When As<sub>2</sub>Hg<sub>3</sub>S<sub>6</sub> in P-3 is calculated with r²SCAN+rVV10, the cell volume per atom is 25.6 Å³ per atom.

When GaGeO<sub>6</sub>Sb in P4<sub>2</sub>nm is calculated with r2SCAN meta-GGA, the density ρ is 6.49 g cm⁻³, the formation energy with respect to competing phases is -2 meV per atom and the cohesive energy (E<sub>coh</sub>) is 4.73 eV atom⁻¹.

When Si2Te3 in P-3 is calculated with HSE06 hybrid DFT, the cell volume per atom is 41.0 Å³ per atom.

We ran r2SCAN meta-GGA on BCa<sub>2</sub>Pt<sub>6</sub> in Fm-3m and found that its electrical resistivity of a square nanowire 8 nm wide at 300 K (r2SCAN) is 34.4 micro-ohm cm.

When Cu<sub>5</sub>O<sub>10</sub>P<sub>2</sub> in P-1 is calculated with r²SCAN+U, the density ρ is 4.63 g cm⁻³ and the formation energy with respect to competing phases is 4 meV per atom.

We ran r2SCAN meta-GGA on BNi<sub>4</sub>Si in Pnma and found that its B<sub>0</sub> is 236 GPa.

When BHf<sub>2</sub>Te MAX phase is calculated with r2SCAN meta-GGA, the heat of formation is -0.87 eV atom⁻¹.

We ran r2SCAN meta-GGA on Al<sub>2</sub>N<sub>4</sub>TiZn in Pmn2<sub>1</sub> and found that its density ρ is 4.15 g cm⁻³, its formation energy with respect to competing phases is 23 meV per atom and its cohesive energy (E<sub>coh</sub>) is 5.39 eV atom⁻¹.

We ran r2SCAN meta-GGA on BeGeN<sub>2</sub> in P4<sub>1</sub>2<sub>1</sub>2 and found that its magnetic moment is 0.00 Bohr magnetons per atom.

We ran HSE06+D3 on AgCu<sub>2</sub>PSe<sub>4</sub> in I-42m and found that its magnetic moment is 0.00 Bohr magnetons per atom.

We ran HSE06 hybrid DFT on CdSe<sub>3</sub>Sn in C222<sub>1</sub> and found that its calculated E<sub>g</sub> (direct) is 1.88 eV.

Experimentally, MgAl2O4 (Fd-3m) has a volume of 9.42 Å³/atom (diffraction). When MgAl2O4 spinel in Fd-3m is calculated with HSE06 hybrid DFT, the cell volume per atom is 9.4 Å³ per atom.